At the DFT-PBEsol level, a thin (11-20)-oriented layer of CuY2As2 (thickness ≈ 8 Å, indices referred to the ordered cell, Ag substituted for the outermost Cu) shows a WF of 3.8 eV.
According to SCAN+rVV10, V2SrO6 (C2/m) has a calculated band gap of 2.8 eV.
At the DFT-r2SCAN level, a Pd-on-Si substitution in Ti3C2Si (P6_3/mmc) (on 1 of 8 sublattice sites) shows an energy of substitution of 0.7 eV.
According to DFT-PBEsol, a thin (001)-oriented layer of Ru6Mo (film thickness ~12 Å, {210}-oriented with respect to the parent cubic axes, Co in place of the outermost Ru) has a calculated band gap of 0.0 eV.
According to AM05, a neutral Si-on-As antisite in Rh6MgSiAs3 (P-6m2) (33-atom simulation cell, with respect to the elemental phases) (remark: doubtful: it includes the strain energy of another functional's geometry) has a defect formation enthalpy ΔH_f of -0.8 eV.
According to rMS-RPBEl, IrMg2Ca (Cmcm) has a DOS within ~0.4 eV of E_F of 0.425 states/eV per atom.
According to DFT (LDA), a (010)-oriented CsAsH surface (C2/m) (5.6 Å thick layer) has a valence band maximum below the vacuum level of 1.8 eV.
At the DFT-r2SCAN level, a Cu-on-Si substitution in Ba3SiO5 (I4/mcm) (on 1 of 4 sublattice sites) shows a total magnetic moment per cell of 3 Bohr magnetons and a highest spin magnetic moment among all atomic sites of 1.028 Bohr magnetons.
At the PBEsol+U level, a F-on-O substitution (site 5 of 8) in USrSe2O8 (P-1) (on 1 of 16 sublattice sites) shows a total magnetic moment per cell of 0.999 Bohr magnetons and a highest spin magnetic moment among all atomic sites of 0.385 Bohr magnetons.
At the DFT-r2SCAN level, the (100) surface of CaNiCN (P4/nmm) (5.1 Å film) shows a specific surface energy of 1.6 J m⁻².
According to HSEsol, Cu substituting for Mg (site 1 of 2) in Mg2SnGeN4 (Pc) (25% Cu) has a calculated highest occupied to lowest unoccupied eigenvalue gap of 1.749 eV, a total magnetic moment per cell of 1 Bohr magnetons and a highest spin magnetic moment among all atomic sites of 0.662 Bohr magnetons.
According to DFT-PBEsol, a Sc-on-In substitution in monoclinic TaInO4 (on 1 of 4 sublattice sites) has an energy of substitution of -5.0 eV.
According to r2SCAN+rVV10, a neutral Zn vacancy (site 5 of 5) in Y2NiZn7 (P-4m2) (30-atom cell) has a DOS within ~0.4 eV of E_F of 0.555 states/eV per atom.
According to optB86b-vdW, a (100)-oriented Bi4Ni surface (P4/nbm) (9.7 Å thick layer) has a WF of 3.9 eV.
According to DFT (LDA), the (11-20) surface of NiAl6 (R-3) (11.0 Å film) has a WF of 4.2 eV.
According to WC, InAlCu8La2 (Immm) (remark: doubtful: it includes the strain energy of another functional's geometry) has a formation energy per atom of -0.2 eV per atom.
At the mBJ level, PbSr2Ba2GeS8 (Pm) (remark: doubtful) shows a hole conductivity effective mass (directional harmonic mean) of 0.676 m_e.
According to DFT-r2SCAN, Se substituting for Sb (site 2 of 2) in Ga4As3Sb (Cm) (1 in 6) has a calculated highest occupied to lowest unoccupied eigenvalue gap of 0.000 eV.
According to rVV10, a sheet of Mo4S5Se2Te (Pm) (3 layers) has a cleaving energy of 0.5 J m⁻².
According to rev-vdW-DF2, a Pt-on-Si substitution in hexagonal Ti5Si3 (on 1 of 12 sublattice sites) has a DOS within ~0.4 eV of E_F of 0.797 states/eV per atom.
At the SOGGA level, Sr2Ir3AgGa4 (C222) shows a DOS within ~0.4 eV of E_F of 0.466 states/eV per atom.
According to HISS, a two-dimensional structure of AlCuTe2 (Pm) (1 layer thick) has a calculated band gap of 2.4 eV. In the lab, bulk AlCuTe2 (I-42d) shows a band gap of 2.06 eV (approximate).
According to DFT-HSE06, CuZr4N2 (P2_1/m) has a DOS within ~0.4 eV of E_F of 0.332 states/eV per atom.
At the AM05 level, InAl3W4O16 (P-1) (remark: doubtful: it includes the strain energy of another functional's geometry) shows an enthalpy of mixing ΔH_mix from the I41/a end members WAlO4 and WInO4 of 31.37 meV per atom.
At the DFT-PBEsol level, YPt2Ge (P63/mmc) (remark: without LO-TO splitting) shows a top zone-centre optical mode of 193 cm^-1.
At the rev-vdW-DF2 level, a two-dimensional structure of Bi2O2ClBr (P4mm) (1 layer thick) (remark: doubtful) shows an EA of 5.0 eV.
According to DFT-r2SCAN, a (001) film of Sc2ZrN3 (about 10 Å thick ({110} on the underlying cubic axes), with Y for the outermost Sc) has a WF of 3.2 eV.
At the DFT-PBEsol level, an Y-on-Sc substitution (site 1 of 2) in Sc4CaSe5 (C2/m) (on 1 of 12 sublattice sites) shows an energy of substitution of -0.3 eV.
At the GLLB-SC level, CdZnSi2As4 (C2) shows an electron band mass of 0.09 m_e.
According to BEEF-vdW, Sn3VSe8 (P-3m1) has a DOS within ~0.4 eV of E_F of 0.613 states/eV per atom, a spin polarization near the Fermi level of 39.58 % and a highest spin magnetic moment among all atomic sites of 1.275 Bohr magnetons.
At the DFT-HSE06 level, AlIn2Zr3 (P4/mmm) shows a DOS within ~0.4 eV of E_F of 0.533 states/eV per atom, a Voigt–Reuss–Hill shear modulus of 61.73 GPa, a Hill Young's modulus E_H of 154.6 GPa, a C11 of 186.2 GPa, a C12 of 59.15 GPa and a C13 of 70.05 GPa.
According to DFT-r2SCAN, Ta2SrO6 (P-31m) has an average volume per atom of 14 A^3/atom. Experiment gives Ta2SrO6 (Pnma) a volume of 13.12 Å³/atom (diffraction).